Simulation summary

## Ga<sub>4</sub>AgCa(110) slab (C2/m), slab thickness = 10.2 Å
r2SCAN+D3(BJ)-ATM results
remark: doubtful: the cells may differ in a second way, such as a distortion that only some of them made, so their differences needn't come from the stated change
work function φ: 4.10 eV

## CrLiGe<sub>2</sub>O<sub>6</sub> (C2/c)
HSE06 results
largest local spin magnetic moment μ<sub>spin</sub>: 2.551 μ_B
experimental value: CrLiGe2O6 (monoclinic pyroxene, low-temperature, P21/c): ordered moment = 2.33 μB (powder, for Cr, neutron diffraction)

## InAg<sub>5</sub>Au<sub>4</sub> (C2/m)
PBEsol results
formation energy from the elements: -0.09 eV atom⁻¹

## Ta2WGe3Si3 (C2), (001) surface, 13.2 Å film
HSE06 results
calculated band gap E<sub>g</sub>: 0.00 eV

## Co<sub>3</sub>Rh (P6<sub>3</sub>/mmc), neutral H in an interstitial position (H<sub>i</sub>), supercell of 24 atoms
BEEF-vdW results
density of electronic states g(E) within roughly 0.4 eV on either side of the Fermi level: 1.016 states/eV per atom
electron spin polarization in an energy window around E<sub>F</sub>: -36.85 %
total magnetization of the cell: 35.38 μ_B
largest local spin magnetic moment μ<sub>spin</sub>: 1.772 μ_B

## Zr6CoAs2 (P31m), neutral As vacancy, 27-atom cell
r2SCAN+rVV10 results
density of electronic states g(E) within roughly 0.4 eV on either side of the Fermi level: 0.907 states/eV per atom

## YAlCO (P63mc)
PBEsol results
hole effective mass (harmonic mean over directions): 0.637 mₑ
G<sub>VRH</sub>: 103.2 GPa
Young's modulus E in the Hill approximation: 255.3 GPa
elastic stiffness coefficient c<sub>11</sub>: 300.1 GPa
elastic stiffness coefficient c<sub>12</sub>: 80.84 GPa

## In<sub>2</sub>CoSc<sub>3</sub> (P4/mmm), neutral In antisite on the Co site (InCo), supercell of 24 atoms
PBEsol results
density of electronic states g(E) within roughly 0.4 eV on either side of the Fermi level: 0.729 states/eV per atom
electron spin polarization in an energy window around E<sub>F</sub>: -5.40 %
total magnetization of the cell: 0.194 μ_B
largest local spin magnetic moment μ<sub>spin</sub>: 0.765 μ_B

## CoBaSi (P4/nmm)
PBEsol results
remark: doubtful
electron spin polarization in an energy window around E<sub>F</sub>: -1.25 %

## Nb<sub>3</sub>Ti<sub>3</sub>GeSi<sub>2</sub> (P-62m)
PBEsol results
remark: without LO-TO splitting
highest-frequency Γ mode without LO–TO splitting: 420 1/cm

## V<sub>5</sub>B<sub>2</sub>Ge (Fmmm), Ga replacing Ge (Ga<sub>Ge</sub>), 1 of 4 replaced
BLYP results
density of electronic states g(E) within roughly 0.4 eV on either side of the Fermi level: 0.551 states/eV per atom

## Ga2Te5 (P-1)
rVV10 results
remark: doubtful: it relaxed to a cell whose proportions differ from the given one's by over 8%
mean atomic volume: 32.9 A^3/atom

## Cr<sub>2</sub>MnTeO<sub>8</sub> (Cmmm)
r²SCAN results
remark: not the ground state
density of electronic states g(E) within roughly 0.4 eV on either side of the Fermi level: 0.197 states/eV per atom
largest local spin magnetic moment μ<sub>spin</sub>: 2.904 μ_B

## Pt<sub>3</sub>CoFe<sub>4</sub>(100) slab (I4/mmm), slab thickness = 5.6 Å
PBEsol results
surface energy σ: 2.59 J m⁻²

## WTi<sub>6</sub>O<sub>12</sub>(10-11) slab (R-3), slab thickness = 11.3 Å
HSE06 results
net magnetization: 0.11 Bohr magnetons per atom

## W6PCl17 (Imm2), neutral Cl vacancy (site 2 of 8), 24-atom cell
rVV10 results
remark: doubtful: the cell isn't fully relaxed
total magnetization of the cell: 1.007 μ_B
largest local spin magnetic moment μ<sub>spin</sub>: 0.247 μ_B